| crystal | space group | system | theory | remark | result | measured |
|---|---|---|---|---|---|---|
| B2 PdCu | Pm-3m, #221 | under biaxial strain of -1.5% in the (110) plane | LDA | doubtful | density of states within about 0.2 eV of the Fermi energy 0.676 states/eV per atom | - |
| D022 TaNi₃ | - | - | EAM (force field) | - | volume 11.9 Å3/atom | volume 12.26 Å³/atom (diffraction) |
| hexagonal nickel monoantimonide | - | under 5 GPa pressure | PBEsol | - | relative change in volume ΔV/V0 -3.505 % | - |
| AuSb2 | Pa-3 | at 4 GPa | PBEsol | without LO-TO splitting | highest optical phonon frequency at Γ 176 cm^-1 | - |
| B1 Ga1 P2 | R3m, #160 | +1.5% [11-20] uniaxial strain | PBEsol | - | vL (polycrystal) 7.540 km s⁻¹; transverse elastic wave velocity in the polycrystal 4.593 km s⁻¹; Debye temperature from elastic constants 602.5 K | - |
| B1 scandium monosulphide | - | under 2.5 GPa pressure | PET-OMAD-S (machine-learned potential) | without LO-TO splitting | highest optical phonon frequency at Γ 346 cm^-1 | - |
| As1 Mg3 Sb1 | C2/m, #12 | - | PBEsol | - | average distance d_avg from Sb to the 7 nearest atoms 2.897 Å; average distance d_avg from As to the 7 nearest atoms 2.823 Å | - |
| hcp hafnium metal | P6₃/mmc, #194 | under +4.5% shear between [1-100] and [11-20] | PBEsol | - | lowest ω_opt(Γ) (< 0 if imaginary) 75.91 cm^-1; electron-phonon coupling constant λ 0.500; mean free path of electrons at room temperature 4.300 nm | unstrained Hf (P63/mmc): electron–phonon coupling constant 0.34 (by McMillan's formula, from Tc and Debye temperature, mu* = 0.13) |
| C2 Mo1 Ti1 | R-3m, #166 | - | WC | - | density of states within about 0.2 eV of the Fermi energy 0.336 states/eV per atom; mean carrier speed at the Fermi energy 5.222 10⁵ m/s | - |
| Ga1 H1 Pb1 Si1 | P3m1, #156 | - | PET-OMat-S (machine-learned potential) | doubtful: it relaxed to a cell whose proportions differ from the given one's by over 8% | volume 19.9 Å3/atom | - |
| cubic trilithium antimonide | - | -0.8% [110] uniaxial strain | PBEsol | - | theoretical density 3.480 g cm⁻³; average nearest-neighbor distance 2.801 Å; minimum first-shell distance around Sb 2.801 Å; longest Sb bond length in the first coordination shell 2.811 Å; average lateral strain 0.156 % | unstrained Li3Sb (β, Fm-3m): density 3.34 g/cm³ (X-ray density) |
| Br1 K1 O3 | R3m, #160 | - | PBEsol | - | lowest ω_opt(Γ) (< 0 if imaginary) 99.34 cm^-1 | - |
| Al1 B1 N2 | R3m, #160 | - | PBEsol on HSE06 bands + spin-orbit coupling | - | direction-averaged μe at room temperature 268.1 cm²/Vs; μe in the basal plane at room temperature 219.1 cm²/Vs; c-axis electron mobility at room temperature 366.1 cm²/Vs; directionally averaged electron mobility in the plane of the applied strain at room temperature 219.1 cm²/Vs; electron mobility μe normal to the strain plane at room temperature 366.1 cm²/Vs; μp at room temperature (isotropic average) 38.45 cm²/Vs | - |
| Ga1 H1 Si1 Sr1 | P3m1, #156 | - | PBEsol | doubtful | average nearest-neighbor distance 2.098 Å; minimum first-shell distance around H 1.757 Å; longest H bond length in the first coordination shell 1.757 Å | - |
| B6 Hf2 V1 | R-3m, #166 | - | PBEsol | - | vL (polycrystal) 7.830 km s⁻¹; transverse elastic wave velocity in the polycrystal 4.986 km s⁻¹; Debye temperature from elastic constants 780.8 K | - |
| tetragonal lead titanium oxide | - | - | PBEsol | - | C33 43.53 GPa; C44 54.51 GPa; νH 0.259; vL (polycrystal) 4.022 km s⁻¹; transverse elastic wave velocity in the polycrystal 2.294 km s⁻¹; Debye temperature from elastic constants 325.3 K | C33 66 GPa (tetragonal), C44 69 GPa (tetragonal), Poisson's ratio 0.2 (tetragonal perovskite), Debye temperature 337 K (polycrystal, calorimetric, specific heat) |
| fluorite CdF2 | Fm-3m | +0.8% biaxial strain in the (001) plane | PBEsol | - | lowest ω_opt(Γ) (< 0 if imaginary) 210.0 cm^-1; κl,avg (300 K) 3.426 W m-1 K-1; κL (⊥ c, 300 K) 3.411 W m-1 K-1; average lattice thermal conductivity of the isotopically pure crystal at room temperature 3.433 W m-1 K-1 | unstrained CdF2 (Fm-3m): thermal conductivity 4.4 W/(m K) (300 K, steady-state longitudinal heat flow) |
| zinc-blende beryllium selenide | F-43m, #216 | +1.5% [111] uniaxial strain | LDA | - | computed direct band gap 4.236 eV | unstrained BeSe (zincblende, F-43m): smallest direct gap 5.5 eV (direct gap at zone centre) |
| Al1 N4 Sc3 | I4/mmm, #139 | - | PBE | doubtful | average electron effective mass 0.22 m₀ | - |
| γ-titanium monoaluminide | - | - | PBEsol | - | B0 121 GPa | TiAl (γ, P4/mmm): bulk modulus 111 GPa |
| half-Heusler HfNiSi | - | - | vdW-DF-cx | - | average electron effective mass 0.64 m₀ | - |
| CuAu-ordered GaAlN₂ | - | +2.4% (001) biaxial strain, out-of-plane dimension fixed | HSE06 | - | computed energy gap 3.81 eV | - |
| Pb2NH | R-3m | - | PBEsol | - | ΔEf 0.47 eV per atom | - |
| marcasite iron disulphide | - | +3% axial strain along [001] at fixed cross-section | LAK | - | computed energy gap 1.47 eV | - |